vdW-DF-cx run on ordered ZnSe₀.₅Te₀.₅ (I4̄2d) (remark: doubtful: it includes the strain energy of another functional's geometry) finished: enthalpy of formation = -0.5 eV/atom
DFT (r2SCAN) run on ordered Mg₀.₅Cd₀.₅Sc (P4/mmm), fixed MgSc₂In cell (remark: without LO-TO splitting) finished: highest Γ-point phonon frequency = 276 cm^-1
hybrid DFT (HSE06) run on In5GaSb6 (C222) finished: computed smallest direct gap = 0.310 eV
DFT (PBEsol) run on Mg₂Zn₃Al (R3̄m) finished: intrinsic resistivity at 300 K = 10 uOhm cm
hybrid DFT (HSE06) run on wolframite-type GaTaO₄ finished: computed smallest direct gap = 5.348 eV
DFT (PBEsol) run on CrAu₈ (I4/mmm) finished: net spin moment = 0.5 Bohr magnetons per atom
DFT (PBEsol) run on TaRu₃Si₂ (P4/mmm) finished: computed band-gap energy = 0.0 eV
MN12-SX run on ZrNBr (Pmmn) finished: computed smallest direct gap = 3.190 eV
rev-vdW-DF2 run on ZrMoSe2Te2 (P-6m2) finished: density of electronic states g(E) within roughly 0.2 eV on either side of the Fermi level = 0.668 states/eV per atom
PET-OMat-S (machine-learned potential) run on ZnSnP₂ (P4̄m2) finished: directionally averaged lattice thermal conductivity κL at 300 K = 42.96 W/m·K, basal-plane (⊥ c) lattice thermal conductivity at T = 300 K = 45.25 W/m·K, c-axis κ_lat at 300 K = 38.37 W/m·K, isotopically pure lattice thermal conductivity κ_pure at 300 K, averaged over x, y and z = 50.49 W/m·K; vs experiment: ZnSnP2 (I-42d): thermal conductivity = 4.2 W/(m K) (polycrystal, 300 K, flash thermal diffusivity)
TASK run on Ba3TiS4O (R3m) finished: computed smallest direct gap = 3.080 eV
PET-MAD-S 1.6 (machine-learned potential) run on c-BP, -2% uniaxial deformation along [110] finished: cell volume per atom = 12 Å³/atom; vs experiment: unstrained BP (F-43m): volume = 11.68 Å³/atom (diffraction)
SOGGA11 run on Y₂SiGeO₇ (P2₁/m) (remark: doubtful: it includes the strain energy of another functional's geometry) finished: mixing enthalpy with respect to P21/m Y₂Si₂O₇ and P21/m Y₂Ge₂O₇ = 0.848 meV atom⁻¹
MACE-MPA-0 (machine-learned potential) run on Mg₂Cd₄S₃Se₃ (Cm) finished: incompressibility = 62 GPa
DFT (r2SCAN) run on cubic diamond (C), -2.4% uniaxial deformation along [111] finished: lowest zone-centre optic mode frequency (negative when imaginary) = 1329 cm^-1, directionally averaged lattice thermal conductivity κL at 300 K = 2517 W/m·K, basal-plane (⊥ c) lattice thermal conductivity at T = 300 K = 2454 W/m·K, c-axis κ_lat at 300 K = 2644 W/m·K, isotopically pure lattice thermal conductivity κ_pure at 300 K, averaged over x, y and z = 3555 W/m·K; vs experiment: unstrained C (Fd-3m): thermal conductivity = 2400 W/(m K) (single crystal, 295 K), thermal conductivity = 2200 W/(m K) (300 K); unstrained C (diamond, Fd-3m): thermal conductivity = 2000 W/(m K)
r²SCAN+D4 run on BeHgZnS₃ (Imm2), +1.5% (100) biaxial strain, out-of-plane dimension fixed finished: lowest zone-centre optic mode frequency (negative when imaginary) = 33.21 cm^-1, ⟨ε∞⟩ = 6.291, static refractive index n(0) averaged over directions = 2.508
hybrid DFT (HSE06) run on ordered BaSe₀.₈Te₀.₂ (Immm) finished: shear sound speed (polycrystalline) = 2.079 km/s, Debye temperature ΘD from the average sound velocity = 204.5 K
DFT (PBEsol) run on Cd₄Zn₂Al (I4/mmm) finished: computed band-gap energy = 0.0 eV
DFT (PBEsol) run on EuCo₂P₂ (I4/mmm) finished: lowest zone-centre optic mode frequency (negative when imaginary) = 145.3 cm^-1
DFT (PBEsol) run on ordered InP₀.₈As₀.₂ (Imm2) finished: incompressibility = 64 GPa
DFT (PBEsol) run on GaAlN2 (P4/mmm), at 6 GPa (remark: without LO-TO splitting) finished: highest Γ-point phonon frequency = 664 cm^-1
DFT (PBEsol) run on RuRh7 (Fm-3m) finished: polycrystalline P-wave velocity = 6.542 km/s, shear sound speed (polycrystalline) = 3.761 km/s, Debye temperature ΘD from the average sound velocity = 522.6 K
r²SCAN0 run on Ga₂AlN₂P (Imm2), +1.6% isotropic strain within the (001) plane finished: computed smallest direct gap = 2.223 eV
DFT (PBEsol) run on Mo₆B₃C (Amm2) finished: enthalpy of formation = -0.2 eV/atom
rVV10 run on NaSnI₃ (Cmc2₁) finished: lowest zone-centre optic mode frequency (negative when imaginary) = 24.36 cm^-1
DFT (PBEsol) run on Zn3CoN (P4/mmm), -2% uniaxial strain along [001] finished: net spin moment = 0.1 Bohr magnetons per atom
DFT (PBEsol) run on GeS₂ (I4̄2d), +2.4% [110] uniaxial strain, lateral dimensions fixed finished: computed smallest direct gap = 2.577 eV
MS-PBEl run on Ta₂Li (P2₁/m), at p = 20 GPa finished: computed band-gap energy = 0.0 eV
MACE-MPA-0 (machine-learned potential) run on ordered Ti₀.₅Hf₀.₅WN₂ (Pmm2) (remark: without LO-TO splitting) finished: highest Γ-point phonon frequency = 534 cm^-1
DFT (PBEsol) run on YAlO₃ (P3m1) finished: static εr = 13; vs experiment: YAlO3 (Pnma): static permittivity = 16 (298 K)
DFT (PBEsol) run on SrPb₂Te₃ (P3̄m1) finished: hole effective mass (harmonic mean over directions) = 0.231 m_0, modulus of rigidity (Hill average) = 23.49 GPa, aggregate Young's modulus Y (VRH) = 59.27 GPa, elastic modulus C11 = 70.83 GPa, elastic modulus C12 = 19.61 GPa
mBJ run on TiSn3S5Se3 (R3m) finished: CBM effective mass = 0.61 m_0